DFT-PBE predicts that tetragonal CsInCl3 (space group I4/m, no. 87) (remark: it relaxed far from the starting structure) has a lattice constant a of 17.492 Å and a lattice constant c of 11.272 Å. LAK predicts that C16 CuAl2 has a lattice constant a of 6.053 Å and a lattice constant c of 4.795 Å. In experiments on it, a = 6.06, c = 4.87 Å (θ). DFT (LDA) gives A15 Nb3Al a formation energy of -0.18 eV per atom. In the lab, Nb3Al (Pm-3n) shows a formation enthalpy of -77 kJ/mol (powder, 298 K, Knudsen effusion vapour pressure). DFT (r2SCAN) gives plattnerite (PbO2) a lattice constant a of 4.985 Å and a lattice constant c of 3.405 Å. Measurements on it find a = 4.946, c = 3.379 Å (rutile). r2SCAN0 predicts that Na2In2GeSe6 (space group Cc) (on the r2SCAN+rVV10 structure) has a computed least direct gap of 3.28 eV. As measured, it has a band gap of 2.47 eV (powder, UV-vis-NIR diffuse reflectance). PET-OMat (a learned potential that was trained on PBE), at its own relaxed structure and not DFT's predicts that witherite (BaCO3) has a volume of 16.0 Å³ per atom. Measurements on it find a volume of 15.23 Å³/atom (diffraction). hybrid DFT (HSE06) gives monoclinic H3PO4 (space group P21/c, no. 14) a computed band gap of 7.87 eV. revTPSS predicts that orthorhombic MoI2 (space group Cmce, no. 64) (remark: it relaxed far from the starting structure) has a formation energy of -0.40 eV per atom. Experimentally, MoI2 (Cmce) has a formation enthalpy of -105 kJ/mol. revPBE+D3 predicts that rock salt EuS (remark: the same as without the splitting, since it is a metal in revPBE+D3) has a highest phonon at Γ with LO-TO splitting of 220 cm⁻¹. As measured, EuS (Fm-3m) has a zone-centre LO phonon of 266.5 cm⁻¹ (cubic, IR measurement). DFT (r2SCAN) gives cubic SrGeO3 an isotropic shear modulus of 136 GPa, an isotropic Young's modulus of 331 GPa, an isotropic Poisson's ratio of 0.214, an elastic constant C11 of 332 GPa, an elastic constant C12 of 124 GPa and an elastic constant C13 of 124 GPa. optB88-vdW gives cubic Co3O4 (space group Fd-3m, no. 227) (remark: without LO-TO splitting) a highest zone-center phonon frequency of 632 cm⁻¹. Experimentally, it has a highest zone-centre phonon of 691 cm⁻¹ (spinel, 312 K, A1g, Raman-active modes only). vdW-DF2 predicts that zinc blende CuCl has a lattice constant a of 5.613 Å. When it is measured, a = 5.417 Å (zincblende).